Crystal & Space group & Case & Method & Remark & Calculated energy gap [eV] & experiment \\
\hline
ErNi4In & F-43m & on the lattice of ErNi4Au & DFT-PBEsol & - & 0.00 & - \\
Cu$_4$In$_3$ScO$_8$ & P2/m, monoclinic & - & DFT-HSE06 & - & 2.00 & - \\
ilmenite-type lithium tantalate & - & - & HSE06@PBE & - & 6.22 & LiTaO3 (R3c): band gap 4.8 eV (powder, UV-vis diffuse reflectance) \\
GeSi$_3$O$_8$ & P$\bar{4}$, tetragonal & +2% [100] uniaxial strain & DFT-PBEsol & - & 5.12 & - \\
marcasite-type ruthenium diantimonide & Pnnm, orthorhombic & +2.4% isotropic strain within the (001) plane & DFT-PBE & doubtful: the gap is so narrow that the bands may be crossed or inverted & 0.06 & unstrained RuSb2 (Pnnm): band gap 0.3 eV (powder, 300 K, thermal activation of conductivity) \\
WMoS4 & P-6m2 & +3% biaxial strain in the (0001) plane & PBE+D3(BJ) & - & 0.43 & unstrained WMoS4 (alloy, P63/mmc): band gap 1.4 eV (photoluminescence at ambient conditions) \\
Mg$_4$SiGe & P4/mmm, tetragonal & - & LDA (VWN) & doubtful: the gap is so narrow that the bands may be crossed or inverted & 0.04 & - \\
perovskite Ti$_3$AlC & - & P = 4 GPa & DFT-PBEsol & - & 0.00 & - \\
ordered WS0.5Se0.5Te & P3m1, #156 & -1.5% biaxial strain in the (0001) plane & r2SCAN+D3(BJ) & - & 0.64 & - \\
PbCaCd2O4 & P4/mmm & - & DFT-PBEsol & - & 0.00 & - \\
rutile-type silica & - & - & DFT-HSE06 & - & 7.47 & optical gap 8.75 eV (single crystal, 290 K, optical absorption threshold) \\
WMo$_3$Si$_8$ & C2/m, monoclinic & -0.8% isotropic strain within the (001) plane & DFT-r2SCAN & - & 0.00 & - \\
W2MoReS8 & P-6m2 & at 2 GPa & r2SCAN+D3(BJ) & - & 0.00 & - \\
GeSiO$_4$ & Pc, monoclinic & - & HSE06@PBE & - & 6.11 & - \\
Ge$_3$Si$_5$ & P3m1, trigonal & - & PW91 & - & 0.39 & - \\
tantala & Pmm2, orthorhombic & - & PBE0@PBE & - & 4.47 & Ta2O5 (phase not stated): band gap 4.2 eV (300 K) \\